{"formula": "LuN", "sg": "Fm-3m", "xc": "PET-OMAD-S (machine-learned potential)", "bulk modulus [GPa]": 154}
{"formula": "delafossite CuGaO2", "sg": "R-3m", "case": "at p = 5 GPa", "lab value": "CuGaO2 (delafossite, R-3m) at ambient pressure: bulk modulus 202 GPa (powder)", "xc": "PBEsol", "bulk modulus [GPa]": 188}
{"formula": "ZnTe", "case": "at p = 0.5 GPa", "lab value": "ZnTe (F-43m) at ambient pressure: bulk modulus 50.9 GPa", "xc": "PBEsol", "bulk modulus [GPa]": 54}
{"formula": "rocksalt ScP", "sg": "Fm-3m", "xc": "PBEsol", "bulk modulus [GPa]": 104}